compound; space group; experiment; method; V/N [Å³/atom]
Cu3PS4; P-43m; Cu3PS4 (Pmn21): volume 17.52 Å³/atom (diffraction); r2SCAN; 17.2
MgPd2Ga; Cmcm; -; PET-OMat-S (machine-learned potential); 15.5
CsRbS; P42/mmc; -; HSE06; 42.6
SnGeC; F222; -; r2SCAN; 18.8